[r2SCAN] Au4Ta (C2/m, No. 12): a-axis length = 9.040 Å, length of lattice vector b = 4.231 Å, c = 6.394 Å
[PBEsol] TiMnCu4In2 (P4/mmm): a-axis length = 4.365 Å, c = 6.058 Å
[HSE06] KBaSb (P63/mmc): a-axis length = 6.031 Å, c = 7.434 Å, mass per unit volume = 4.229 g cm⁻³, ⟨dNN⟩ = 3.560 Å, minimum interatomic distance = 3.482 Å
[r2SCAN] Magnéli phase Ti6O11: a-axis length = 5.558 Å, length of lattice vector b = 7.114 Å, c = 9.721 Å [experiment: a = 5.552 Å (X-ray diffraction, on the paper's own axes)]
[r2SCAN] Al8PAs3Sb4 (R3m, No. 160), Sn incorporated on the Sb sublattice (site 1 of 4), x_Sn = 8.33%: a-axis length = 4.161 Å, c = 82.50 Å, average nearest-neighbor distance at the 4-coordinate dopant site = 2.603 Å, ΔV/V (per-atom volumes) = -0.028 %
[r2SCAN] AlB2-type HfB2 (P6/mmm), F substituting for B, 1 in 16: a-axis length = 3.189 Å, c = 3.483 Å, average nearest-neighbor distance at the 3-coordinate dopant site = 1.953 Å, ΔV/V (per-atom volumes) = 3.337 %
[r2SCAN] Al4PAs3 (P3m1, No. 156), Si incorporated on the As sublattice (site 2 of 3), site fraction 1/12: a-axis length = 3.962 Å, c = 13.13 Å, average nearest-neighbor distance at the 4-coordinate dopant site = 2.443 Å, ΔV/V (per-atom volumes) = 0.147 %
[PBEsol] AgC2N3 (Pnma, No. 62): a-axis length = 15.73 Å, length of lattice vector b = 3.577 Å, c = 6.528 Å [experiment: a = 16.133, b = 3.612, c = 5.983 Å (diffraction, on the paper's own axes)]